Calculated properties

compound  space group  case  theory  volume [Å³ per atom]  experimental value
PbSeO3  P21/m  +1.6% biaxial strain in the (001) plane  r²SCAN+rVV10  15.9  unstrained PbSeO3 (P21/m): volume 15.93 Å³/atom (diffraction)